Calculated properties

[DFT-PBE] orthorhombic cobalt diselenide: V/N = 17.3 A^3/atom [experiment: CoSe2 (Pa-3): volume = 16.76 Å³/atom (diffraction)]
[PET-MAD-S 1.6+D3(BJ) (machine-learned potential)] monoclinic CdGeI4 (Pm, No. 6): V/N = 35.6 A^3/atom
[DFT-PBEsol] In4GaAl2P7 (R3m), -2% uniaxial strain along [0001]: V/N = 22.9 A^3/atom
[DFT-PBEsol] tetragonal NbNi9Ga2 (P4/mmm, No. 123), -2% (001) biaxial strain: V/N = 11.1 A^3/atom
[DFT-PBEsol] tetragonal HfWFe2 (P4/mmm, No. 123): V/N = 14.0 A^3/atom
[DFT (LDA)] TaNb3As2P2 (Pmm2): V/N = 16.1 A^3/atom
[DFT (LDA)] orthorhombic IrNbS (Pmn21, No. 31): V/N = 17.4 A^3/atom
[DFT-PBE] orthorhombic NdGa (Cmcm, No. 63), -1% (010) biaxial strain: V/N = 26.6 A^3/atom [experiment: unstrained NdGa (Cmcm): volume = 26.04 Å³/atom (diffraction)]
[DFT (LDA)] 2H-CuAlO2 (P63/mmc), at 4 GPa: V/N = 9.4 A^3/atom [experiment: CuAlO2 (P63/mmc) at ambient pressure: volume = 9.99 Å³/atom (diffraction)]
[MS2] B2 ruthenium monoaluminide (Pm-3m, No. 221): V/N = 13.2 A^3/atom [experiment: volume = 13.39 Å³/atom (diffraction)]
[PW91] B2 BePd (Pm-3m): V/N = 11.4 A^3/atom [experiment: volume = 11.13 Å³/atom (diffraction)]
[PBE+U] Na4Li3Mn5O12 (C2/m): V/N = 10.2 A^3/atom
[SCAN] rock-salt beryllium telluride: V/N = 19.0 A^3/atom
[DFT-r2SCAN] cubic lead(II) titanate: V/N = 12.1 A^3/atom [experiment: PbTiO3 (P4mm): volume = 12.62 Å³/atom (298 K, diffraction)]
[DFT-PBEsol] rhombohedral copper antimony diselenide (R-3m, No. 166): V/N = 20.6 A^3/atom
[SevenNet-0 (machine-learned potential)] trigonal GaTaCGe (P3m1, No. 156), -2% (0001) biaxial strain (remark: doubtful: it relaxed to a cell whose proportions differ from the given one's by over 8%): V/N = 16.7 A^3/atom